trigonal Zr<sub>6</sub>C<sub>5</sub>N [P-3m1] / SevenNet-0 (machine-learned potential) / heat of formation -1.02 eV/atom
tetragonal ordered Hf<sub>0.8</sub>Zr<sub>0.2</sub>N [I4/m], +1.6% biaxial strain in the (001) plane, other dimensions held / DFT-r2SCAN / D(E) averaged from about 0.2 eV below to about 0.2 eV above E<sub>F</sub> 0.311 states/eV per atom / strain energy 12.30 meV/atom / mean biaxial stress (tension positive) 10.52 GPa
trigonal MgZn<sub>2</sub>O<sub>3</sub> [P3m1], P3m1 order with 33% unlike pairs / rigid-ion Morse (force field) / V/N 11.8 Å^3/atom
tetragonal Ga<sub>2</sub>AlPAs<sub>2</sub> [I-4m2] / HSE06@PBE / calculated E<sub>g</sub> 2.10 eV
B1 InN, at 6 GPa / SevenNet-0 (machine-learned potential) (remark: without LO-TO splitting) / ω<sub>max</sub>(Γ) 309 1/cm; vs measured: InN (F-43m): highest zone-centre phonon = 457 cm⁻¹ (film, Raman scattering)
tetragonal ordered Ga<sub>0.25</sub>Al<sub>0.75</sub>N [P-4m2], at 10 GPa / PBEsol+D3 / V/N 10.3 Å^3/atom
Co2NBr [P3m1] / DFT (LDA) (remark: doubtful) / calculated E<sub>g</sub> 0.00 eV
orthorhombic SrTiSi<sub>2</sub> [Pmc2<sub>1</sub>], at 8 GPa / PET-OMAD-S (machine-learned potential) / V/N 18.9 Å^3/atom
tetragonal Ba<sub>2</sub>SrPbO [P4/mmm] / PET-MAD-S 1.6 (machine-learned potential) (remark: without LO-TO splitting) / ω<sub>max</sub>(Γ) 212 1/cm
monoclinic Zr<sub>3</sub>TaSe<sub>8</sub> [P2/m] / DFT-PBE (remark: doubtful: the average over energy may be far from the value at the Fermi level itself, and can even change the other way) / D(E) averaged from about 0.4 eV below to about 0.4 eV above E<sub>F</sub> 0.287 states/eV per atom
hexagonal MoReSe<sub>4</sub> [P-6m2] / PW91 / magnetization M 0.00 Bohr magnetons per atom
rhombohedral ordered Ta<sub>0.25</sub>Nb<sub>0.75</sub>Co<sub>2</sub> [R3m], +2% biaxial strain in the (0001) plane / DFT-PBEsol / magnetization M 0.22 Bohr magnetons per atom